Calculated properties

PBE gives TiSiC2 (Cm) (on the lattice of HfSiC2) a theoretical min. direct gap of 0.891 eV. PBE+D3(BJ) predicts that trigonal ordered AlSe<sub>0.5</sub>S<sub>0.5</sub> (P3m1) ((0001) plane strained biaxially by +0.8%) has a unit-cell edge length a of 3.666 Å, a c of 15.91 Å, a density of 2.960 g/cm³, a mean nearest-neighbor separation of 2.390 Å, a min. Se–1NN distance of 2.435 Å and a d<sub>max</sub> from Se to its first coordination shell of 2.435 Å. PET-OMat-S (machine-learned potential) gives tetragonal MoAg (P4/mmm) a compression modulus of 163 GPa. PBEsol+U predicts that tetragonal potassium tetrafluoromanganate(II) (I4/mmm) has a magnetic moment of 0.0 Bohr magnetons per atom. r2SCAN predicts that trigonal InGaPSb (P3m1) (with the lattice vectors of InGaAsSb) has a theoretical E<sub>gap</sub> of 0.0 eV. r2SCAN predicts that CsCl-type RuSi (Pm-3m) (+1% biaxial strain in the (001) plane) has a theoretical E<sub>gap</sub> of 0.0 eV. In experiments on unstrained RuSi (P213), the band gap is 0.31 eV (activated resistivity). PBEsol gives InH2F (P4/mmm) a density of 3.728 g/cm³, a mean nearest-neighbor separation of 1.945 Å, a unit-cell edge length a of 3.756 Å, a c of 4.288 Å and a mean distance d<sub>avg</sub> of the 6 nearest atoms from the In site of 1.967 Å. PBE gives tetragonal ordered Zr<sub>0.75</sub>Ti<sub>0.25</sub>O<sub>2</sub> (I-42m) a theoretical E<sub>gap</sub> of 3.4 eV. r2SCAN+D3(BJ) gives trigonal tellurium ((0001) plane strained biaxially by -1.6%) a unit-cell edge length a of 4.394 Å, a c of 6.000 Å, a density of 6.337 g/cm³, a mean nearest-neighbor separation of 2.861 Å, a min. Te–1NN distance of 2.861 Å and a d<sub>max</sub> from Te to its first coordination shell of 2.861 Å. In the lab, unstrained Te (hexagonal-rhombohedral, P3121) shows a density of 6.25 g/cm³. In the lab, unstrained Te (trigonal, P3121) shows a = 4.46, c = 5.95 Å. MS2 gives monoclinic CoPtSi<sub>2</sub> (P2<sub>1</sub>) a density of states N(E) averaged over approximately E<sub>F</sub> ± 0.2 eV of 0.385 states/eV per atom. LDA (VWN) gives WTaS2Se2 (P-6m2) a density of states N(E) averaged over approximately E<sub>F</sub> ± 0.2 eV of 0.464 states/eV per atom. PBE predicts that hexagonal LaCrGe<sub>3</sub> (P6<sub>3</sub>/mmc) (non-spin-polarized) has a unit-cell edge length a of 6.230 Å, a c of 5.639 Å, a density of 7.162 g/cm³ and a mean nearest-neighbor separation of 2.624 Å. Experiment gives LaCrGe3 (hexagonal perovskite, P63/mmc) a = 6.169, c = 5.752 Å (5 K, neutron powder diffraction). MACE-MPA-0 (machine-learned potential) predicts that trigonal Pt<sub>4</sub>Au<sub>3</sub>Ag<sub>2</sub>Sn<sub>3</sub> (P-3m1) (remark: without LO-TO splitting) has a highest phonon wavenumber at q = 0 (without LO–TO splitting) of 149 cm-1. PBE gives monoclinic zirconium silicate (C2) (remark: doubtful) a hole conductivity effective mass (directional harmonic mean) of 2.288 m0. MACE-MPA-0 (machine-learned potential) predicts that rhombohedral TiHf<sub>3</sub>C<sub>3</sub>N (R3m) has a formation energy per atom of -1.2 eV atom⁻¹. MACE-MPA-0 (machine-learned potential) gives B1 indium nitride ((001) plane strained biaxially by +0.75%) a mean atomic volume of 13 Å³ per atom. Experiment gives unstrained InN (P63mc) a volume of 15.39 Å³/atom (diffraction). PET-OMat-S (machine-learned potential) gives AgCo2Al6 (P4/mmm) (at 4 GPa) a mean atomic volume of 16 Å³ per atom. vdW-DF2 gives YTiO3 (R-3c) (remark: doubtful: it includes the strain energy of another functional's geometry) a formation energy per atom of -3.5 eV atom⁻¹. PBEsol gives tetragonal ordered ZnSe<sub>0.5</sub>S<sub>0.5</sub> (P-4m2) ((001) plane strained biaxially by -1%) a unit-cell edge length a of 3.849 Å, a c of 5.563 Å, a density of 4.872 g/cm³, a mean nearest-neighbor separation of 2.353 Å, a min. Se–1NN distance of 2.419 Å and a d<sub>max</sub> from Se to its first coordination shell of 2.419 Å. RPBE predicts that trigonal Al<sub>2</sub>GaNP<sub>2</sub> (P3m1) has a mean atomic volume of 18 Å³ per atom. PBEsol gives tetragonal Ca<sub>2</sub>TiGeN<sub>4</sub> (I-4) ((001) plane strained biaxially by -3%) a mean atomic volume of 14 Å³ per atom. PBE predicts that Ti2W3 (C2/m) has a density of states N(E) averaged over approximately E<sub>F</sub> ± 0.2 eV of 1.100 states/eV per atom. AM05 gives rhombohedral bismuth manganite (R3m) (remark: doubtful: it includes the strain energy of another functional's geometry) a formation energy per atom of -1.4 eV atom⁻¹. LDA predicts that orthorhombic HgZnPI (Pmm2) ((001) plane strained biaxially by -1%) has a theoretical min. direct gap of 1.285 eV. B3LYP predicts that scheelite-type LuVO4 (I41/a) has a theoretical min. direct gap of 4.342 eV. In experiments on LuVO4 (I41/amd), the band gap is 3.87 eV (luminescence excitation spectra). vdW-DF-cx predicts that MgCu2-type CaAl<sub>2</sub> has a density of states N(E) averaged over approximately E<sub>F</sub> ± 0.2 eV of 0.472 states/eV per atom and an energy per atom referenced to the P6/mmm structure of -68.36 meV/atom. MACE-MPA-0 (machine-learned potential) predicts that TlInAs2 (P4/mmm) has a formation energy per atom of 0.1 eV atom⁻¹. LDA predicts that hexagonal Ni<sub>4</sub>CuAl<sub>5</sub> (P-6m2) has a formation energy per atom of -0.4 eV atom⁻¹. PBEsol predicts that orthorhombic Li<sub>2</sub>HSCl (Imma) has a S-wave velocity of the polycrystalline material of 1.740 km s⁻¹ and an elastic Debye temperature θ<sub>D</sub> of 220.2 K. PET-MAD-S 1.6 (machine-learned potential) predicts that Ta3Si5Ge8 (Pmm2) has a frequency of the lowest Γ-point optical mode (negative values denote imaginary frequencies) of -58.90 cm-1. PBE gives rock-salt MgSe (Fm-3m) (-1.2% biaxial strain in the (111) plane) an E(ε) − E(0) of 2.622 meV/atom and a mean in-plane normal stress in the tension-positive convention of -1.696 GPa. revTPSS gives MnP-type platinum silicide ((010) plane strained biaxially by -2.25%) a density of states N(E) averaged over approximately E<sub>F</sub> ± 0.2 eV of 0.222 states/eV per atom.